Simulation summary

When Mg4HgPbSe4Te2 [Cm] is calculated with HSE06, the lattice constant a is 7.622 Å, the lattice constant b is 13.77 Å, the lattice parameter c is 7.014 Å, the mass density is 4.854 g/cm³, the average distance from each atom to its closest neighbor is 2.646 Å and the β (conventional cell) is 90.88 deg.

When LiO2F [P42/ncm] is calculated with r²SCAN+D3(BJ), the conduction-band effective mass is 3.42 m_e.

When Ca2RuRhO6 [C2/m] is calculated with r²SCAN+rVV10, the density of states within about 0.2 eV of the Fermi energy is 0.636 states/eV per atom.

When C30H12O4 [P-1] (at 4 GPa) is calculated with HSE06+D3, the cell volume per atom is 8.3 A^3/atom. Experimentally, C30H12O4 (P-1) at ambient pressure has a volume of 9.88 Å³/atom (298 K, diffraction).

We ran MS2 on MgAgAs-type LuNiSb and found that its cell volume per atom is 19.5 A^3/atom. In the lab, LuNiSb (F-43m) shows a volume of 20.04 Å³/atom (diffraction).

We ran HSE06+D3(BJ) on C10H12N2 [Cc] and found that its calculated lowest direct band-gap energy E_dir is 3.930 eV.

When Zr12In2SnBi [Fm-3] is calculated with PBEsol (remark: doubtful: the average over energy may be far from the value at the Fermi level itself, and can even change the other way), the density of states within about 0.4 eV of the Fermi energy is 1.221 states/eV per atom.

We ran HISS on Hf4CrC2N3 [I4mm] (remark: not the ground state) and found that its max. atomic spin moment ms is 2.572 μ_B.

We ran HSE06 on BiNi2F9 [P321] and found that its max. atomic spin moment ms is 1.233 μ_B.

We ran r2SCAN on Li3Nb2S11 [C2/c] (remark: doubtful: it includes the strain energy of another functional's geometry) and found that its heat of formation is -0.87 eV atom⁻¹.

When CaBi2ZrO6 [R3] is calculated with PBEsol (remark: doubtful), the mh* (harmonic average over directions) is 2.791 m_e.

We ran RPA@r²SCAN on ZrPdAuIn [F-43m] and found that its heat of formation is -0.64 eV atom⁻¹.

We ran MACE-MPA-0 (machine-learned potential) on Cd2SiTe4 [I-42m] and found that its C44 is 15.67 GPa, its Poisson's ratio (Voigt–Reuss–Hill average) is 0.283, its isotropic aggregate VP is 2.562 km s⁻¹, its polycrystalline transverse sound velocity is 1.410 km s⁻¹ and its Debye temperature from elastic constants is 141.7 K.

We ran r2SCAN on Hf3TiTa4Si4 [Amm2] (-3% uniaxial strain along [010]) and found that its density of states within about 0.4 eV of the Fermi energy is 0.448 states/eV per atom, its E(ε) − E(0) is 18.64 meV atom⁻¹ and its applied uniaxial stress (σ > 0 for tension) is -11.77 GPa.

When SrHgIn3 [I4mm] (on the lattice of SrCuIn3) is calculated with r2SCAN, the average distance from each atom to its closest neighbor is 2.867 Å and the average nearest-neighbor distance at the 5-coordinate Hg site is 2.770 Å.

When Sc4GaC2Sb [P-6m2] is calculated with PET-OMat-S (machine-learned potential), the heat of formation is -0.67 eV atom⁻¹.

We ran r2SCAN on ordered Ge0.5Si0.5O2 [Cm] (Cm order with 50% unlike pairs) and found that its heat of formation is -2.38 eV atom⁻¹.

We ran WC on K3SeO4F [I4/mcm] (remark: doubtful: it includes the strain energy of another functional's geometry) and found that its heat of formation is -1.72 eV atom⁻¹.

When MoRu8 [I4/mmm] is calculated with PBEsol, the density of states within about 0.2 eV of the Fermi energy is 1.071 states/eV per atom, the Voigt–Reuss–Hill shear modulus is 180.9 GPa, the VRH-averaged elastic modulus E is 459.6 GPa, the C11 is 617.3 GPa, the C12 is 125.5 GPa and the C13 is 256.6 GPa.

When SnSbSe [Pnna] is calculated with r²SCAN+rVV10, the mh* (harmonic average over directions) is 0.501 m_e.

When NaMgBiI6 [P312] is calculated with DD-r²SCANH, the calculated lowest direct band-gap energy E_dir is 4.014 eV.

When C10H5Cl2NO2 [P-1] (at 3 GPa) is calculated with HSE06+D3, the calculated energy gap is 3.63 eV.

When TaPt6Ga [P4/mmm] is calculated with TM, the density of states within about 0.2 eV of the Fermi energy is 0.214 states/eV per atom.

When Ag2CuAu9 [C2/m] is calculated with PBEsol, the mass density is 17.18 g/cm³, the average distance from each atom to its closest neighbor is 2.817 Å, the lattice constant a is 13.96 Å, the lattice constant b is 5.769 Å, the lattice parameter c is 4.924 Å and the β (conventional cell) is 90.32 deg.